In the lab, WS2 (R3m) shows a volume of 17.74 Å³/atom (diffraction).
Q: What does HSE06+D3 give for 3R-tungsten disulfide (space group #160)?
A: The mean atomic volume is 18.0 A^3/atom.